Calculated properties

[r²SCAN0] MoSi2-type CuHf2: mean atomic volume = 19 Å^3/atom [observed: volume = 18.64 Å³/atom (diffraction)]
[optB86b-vdW] bismuth thiophosphate (Ibca, orthorhombic): mean atomic volume = 24 Å^3/atom [observed: volume = 24.13 Å³/atom (diffraction)]
[PET-OMATPES (a learned potential that was trained on r²SCAN), at its own relaxed structure and not DFT's] α-strontium metasilicate (C2/c, monoclinic): mean atomic volume = 15 Å^3/atom [observed: volume = 14.87 Å³/atom (293 K, diffraction)]
[MACE-MPA-0 (a learned potential that was trained on PBE), at its own relaxed structure and not DFT's] CdCl2-type cobalt chloride (R-3m, rhombohedral): mean atomic volume = 24 Å^3/atom [observed: volume = 21.09 Å³/atom (diffraction)]
[LAK] lithium hydroxide (P4/nmm, tetragonal): mean atomic volume = 9 Å^3/atom [observed: volume = 9.08 Å³/atom (diffraction)]
[BEEF-vdW] Na2Mg(CO3)2 (R-3): mean atomic volume = 11 Å^3/atom [observed: volume = 10.52 Å³/atom (diffraction)]
[revTPSS] 9R-BaRuO3 (R-3m): mean atomic volume = 14 Å^3/atom [observed: volume = 13.78 Å³/atom (diffraction)]
[B3LYP] BaF4Fe (Cmc2_1, orthorhombic): mean atomic volume = 16 Å^3/atom [observed: volume = 15.33 Å³/atom (diffraction)]
[optB88-vdW] CGeTi2 MAX phase: mean atomic volume = 13 Å^3/atom
[HSE06+D3] KS4SiYb (P2_1, monoclinic): mean atomic volume = 23 Å^3/atom [observed: volume = 24.10 Å³/atom (298 K, diffraction)]
[r²SCAN-L] aluminum iodide (P2_1/c, monoclinic): mean atomic volume = 44 Å^3/atom [observed: volume = 41.17 Å³/atom (diffraction)]
[vdW-DF3-opt2] Ga3Ge2Nd3O10S3 (P-62c, hexagonal): mean atomic volume = 15 Å^3/atom
[PET-OMat (a learned potential that was trained on PBE), at its own relaxed structure and not DFT's] GdPd (Cmcm, orthorhombic): mean atomic volume = 23 Å^3/atom [observed: volume = 22.41 Å³/atom (diffraction)]
[rVV10] type-II clathrate Na3Si17: mean atomic volume = 20 Å^3/atom
[optB88-vdW] cubic BAs (F-43m): mean atomic volume = 14 Å^3/atom [observed: volume = 13.63 Å³/atom (diffraction)]
[LDA] cubic perovskite europium titanate: mean atomic volume = 11 Å^3/atom [observed: volume = 11.91 Å³/atom (diffraction)]
[revPBE+D3] potassium metasilicate (P2_1/c, monoclinic): mean atomic volume = 17 Å^3/atom [observed: volume = 16.80 Å³/atom (diffraction)]
[vdW-DF2] PbHfO3 (Pbam): mean atomic volume = 15 Å^3/atom [observed: volume = 14.12 Å³/atom (diffraction)]
[revPBE] Ba2HgS5 (Pnma): mean atomic volume = 30 Å^3/atom [observed: volume = 27.67 Å³/atom (293 K, diffraction)]
[revPBE] LiBa4Ga5Se12 (P-421c): mean atomic volume = 30 Å^3/atom [observed: volume = 27.35 Å³/atom (93 K, diffraction)]
[r²SCANh] C15 Co2Nb (Fd-3m, cubic): mean atomic volume = 13 Å^3/atom [observed: volume = 12.95 Å³/atom (diffraction)]
[vdW-DF2] Ga3Rh (P4_2/mnm, tetragonal): mean atomic volume = 20 Å^3/atom [observed: Ga3Rh (Cmc21): volume = 15.56 Å³/atom (diffraction)]
[r²SCAN+D4] K2ReH9 (P-62m): mean atomic volume = 12 Å^3/atom [observed: volume = 12.30 Å³/atom (diffraction)]
[r²SCANh] Cu12Sb4S13 (I-43m): mean atomic volume = 19 Å^3/atom [observed: volume = 19.00 Å³/atom (295 K, diffraction)]
[PBEsol] gold monoselenide (C2/m, monoclinic): mean atomic volume = 22 Å^3/atom [observed: volume = 23.02 Å³/atom (diffraction)]
[PBEsol] palladium iodate (Pbca, orthorhombic): mean atomic volume = 14 Å^3/atom [observed: volume = 14.76 Å³/atom (293 K, diffraction)]
[optB88-vdW] demicheleite-(Br) (bismuth sulfobromide): mean atomic volume = 28 Å^3/atom [observed: volume = 26.00 Å³/atom (diffraction)]
[r²SCAN0] ScAg2 (I4/mmm): mean atomic volume = 19 Å^3/atom
[r²SCANh] iron orthotitanate (Imma, orthorhombic): mean atomic volume = 11 Å^3/atom [observed: Fe2TiO4 (Fd-3m): volume = 11.14 Å³/atom (diffraction)]
[vdW-DF3-opt2] LiGaSe2 (Pna21): mean atomic volume = 23 Å^3/atom [observed: volume = 22.98 Å³/atom (diffraction)]
[r²SCAN+U] cerium(III) oxide (P-3m1, trigonal): mean atomic volume = 16 Å^3/atom [observed: Ce2O3 (P321): volume = 15.80 Å³/atom (diffraction)]
[HSE06+D3] Bi2Cl8Hg3S2 (C2/m, monoclinic): mean atomic volume = 26 Å^3/atom [observed: volume = 26.40 Å³/atom (293 K, diffraction)]